Simulation summary

- BaLa2Cu (space group R-3m): PBEsol volume 35 Å³ per atom
- Cs2CdPbO4 (space group P2/m): MACE-MPA-0 (machine-learned potential) volume 19 Å³ per atom
- Zn2Be2TeS3 (space group Cm, monoclinic): r²SCAN volume 19 Å³ per atom
- InMn2Ta (space group P4/mmm, tetragonal), ferromagnetic (110) sheets with alternating magnetization: PBEsol volume 15 Å³ per atom
- CaLa3Au2Si2 (space group P1): r²SCAN volume 27 Å³ per atom
- Hf3S3Se2Te (space group P3m1, trigonal): rev-vdW-DF2 volume 24 Å³ per atom
- Ag5SbS4 (space group C2/m), +2% uniaxial strain along [100]: MACE-MPA-0 (machine-learned potential) volume 21 Å³ per atom; vs expt.: unstrained Ag5SbS4 (Cmc21): volume 21.06 Å³/atom (diffraction)
- Bi2Zr3LuLa4Sb2 (space group C2, monoclinic): PET-OMat-S (machine-learned potential) volume 29 Å³ per atom
- Cu2Pt3 (space group R-3m, rhombohedral), 10 GPa: PET-OMAD-S (machine-learned potential) volume 13 Å³ per atom
- Cd3Pb2S3Se2 (space group R3m, rhombohedral): PBEsol volume 30 Å³ per atom
- Bi2Ba3O7 (space group I4/mmm, tetragonal): MACE-MPA-0 (machine-learned potential) volume 18 Å³ per atom
- tantalum monophosphide (space group Cmcm, orthorhombic), -1% biaxial strain parallel to (001): r²SCAN volume 15 Å³ per atom
- Ga5Al3Bi8 (space group R3m): PBEsol volume 32 Å³ per atom
- cubic Laves phase Cr2Ti: r2SCAN-L volume 13 Å³ per atom; vs expt.: Cr2Ti (P63/mmc): volume 14.05 Å³/atom (diffraction)
- MoV5 (space group P-3m1, trigonal): MACE-MPA-0 (machine-learned potential) volume 14 Å³ per atom
- Fe3Ta2Zr (space group P4/mmm, tetragonal), nonmagnetic calculation: PBEsol volume 14 Å³ per atom
- Al5Ni2Mn (space group I4/mmm, tetragonal): SCAN volume 13 Å³ per atom
- Cs4CuAuAs2 (space group C2/m): r²SCAN volume 36 Å³ per atom
- Ag3Cu3Sn2 (space group R3m): r²SCAN volume 17 Å³ per atom
- Cr2P (space group Fm-3m): r²SCAN (remark: doubtful) volume 15 Å³ per atom; vs expt.: Cr2P (Imm2): volume 12.10 Å³/atom (diffraction)
- α′-Ag3In (space group Pm-3m): PBEsol volume 18 Å³ per atom; vs expt.: volume 17.79 Å³/atom (diffraction)
- InLuOSe2 (space group P4/nmm, tetragonal): PBEsol volume 20 Å³ per atom
- FeSc2Mg (space group P4/mmm, tetragonal), +2% biaxial strain parallel to (001): r²SCAN volume 20 Å³ per atom
- GaNBr (space group C2/m, monoclinic): r2SCAN+rVV10 volume 29 Å³ per atom